Simulation summary

[DFT-LDA] BaSrCoNiO5 in #47, P = 8 GPa: computed VBM–CBM gap = 0.00 eV
[GW (G0W0@PBE)] HfSiO4 in Cmmm: computed VBM–CBM gap = 3.76 eV; vs experiment: HfSiO4 (amorphous): band gap = 6.0 eV
[HSE06@PBE] Hf2SiN4 in #122, using the Ge2SiN4 cell parameters: computed VBM–CBM gap = 2.46 eV
[DFT (PBE)] RuSi in #194, starting from the wurtzite structure: computed VBM–CBM gap = 0.00 eV; vs experiment: RuSi (P213): band gap = 0.31 eV (activated resistivity)
[HSE06@PBE] PbZrO3 in #63, uniaxial strain ε = +2.4% along [100]: computed VBM–CBM gap = 3.21 eV
[DFT (PBE)] Ni2Al in #164, biaxially strained by +2% in the (11-20) plane: computed VBM–CBM gap = 0.00 eV
[TPSS] Sn2AlTaO6 in #123: computed VBM–CBM gap = 1.13 eV
[DFT (PBE)] TaNbRu2 in P4/mmm, +3% biaxial strain in the (100) plane, other dimensions held: computed VBM–CBM gap = 0.00 eV
[DFT (PBE)] TaHfWC3 in Imm2: computed VBM–CBM gap = 0.00 eV
[WC] wurtzite AlAs in P63mc, +3.6% biaxial strain in the (10-10) plane, other dimensions held: computed VBM–CBM gap = 1.14 eV; vs experiment: unstrained AlAs (zincblende, F-43m): band gap = 2.15 eV (300 K, indirect, excitonic gap, photoluminescence)
[GW (G0W0@PBE)] FeSi-type OsSi in P213: computed VBM–CBM gap = 0.85 eV; vs experiment: band gap = 0.34 eV (direct)
[DFT-LDA] NaYF4 in #166: computed VBM–CBM gap = 6.77 eV
[HSEsol] PbZnSSe in P-6m2: computed VBM–CBM gap = 0.00 eV
[HSEsol] ordered Al0.625In0.125Ga0.25Sb0.25As0.75 in #6, +2% [010] uniaxial strain, lateral dimensions fixed: computed VBM–CBM gap = 1.32 eV
[HSE03] Ba3Cd2As4 in #12, biaxially strained by +1% in the (100) plane (remark: doubtful: the step to a band edge, which was taken from another method's bands, may not hold here): computed VBM–CBM gap = 0.00 eV
[WC] ordered Sc0.5Al0.5N in #156: computed VBM–CBM gap = 3.22 eV
[r2SCAN meta-GGA] Si2CO6 in #5, +2.4% [010] uniaxial strain, lateral dimensions fixed: computed VBM–CBM gap = 6.92 eV
[DFT (PBEsol)] ordered Hf0.25Zr0.5Ti0.25S2 in #160: computed VBM–CBM gap = 0.00 eV
[HSE06@PBE] ordered W0.25Mo0.75O3 in #6, +1.5% [100] uniaxial strain, lateral dimensions fixed: computed VBM–CBM gap = 3.30 eV
[DFT-LDA] ordered InSbSe0.5STe1.5, 2D form: computed VBM–CBM gap = 0.00 eV
[PW91] Pb2HfRuO6 in #225: computed VBM–CBM gap = 0.00 eV
[HSE06@PBE] InGa5As6 in #25, shear strain of +6.75% between the [001] and [100] directions (remark: doubtful: the step to a band edge, which was taken from another method's bands, may not hold here): computed VBM–CBM gap = 0.18 eV
[HSE06@PBE] β-Si3N4 in #176, P = 5 GPa: computed VBM–CBM gap = 5.85 eV; vs experiment: Si3N4 (amorphous) at ambient pressure: band gap = 5.0 eV (298 K)
[DFT (PBEsol)] ZrMoC2 in #123, biaxially strained by +1.5% in the (001) plane: computed VBM–CBM gap = 0.00 eV
[AM05] orthorhombic LaScO3: computed VBM–CBM gap = 4.03 eV; vs experiment: band gap = 6.0 eV (onset of optical conductivity)
[LDA (VWN)] L12 MnNi3 in Pm-3m: computed VBM–CBM gap = 0.00 eV; vs experiment: band gap = 0 eV (ordered fcc, metallic, no gap)
[DFT (PBE)] La2Ni2In in #127, shear strain of +3.38% between the [100] and [001] directions: computed VBM–CBM gap = 0.00 eV; vs experiment: unstrained La2Ni2In (tetragonal Mo2FeB2 type, P4/mbm): band gap = 0 eV (metallic, no gap)
[PBEsol+D3(BJ)] ordered In0.75Ga0.25Se0.5S0.5 in #156: computed VBM–CBM gap = 0.48 eV
[PBEsol0] CaIn2Si2O8 in #165: computed VBM–CBM gap = 5.12 eV
[DFT (PBE)] Fe3GaO6 in R3 (remark: doubtful): computed VBM–CBM gap = 0.54 eV
[DFT-LDA] Al3P2As in P3m1: computed VBM–CBM gap = 1.21 eV
[DFT (PBEsol)] ordered Mg0.5Zn0.5CuO2 in #47: computed VBM–CBM gap = 0.00 eV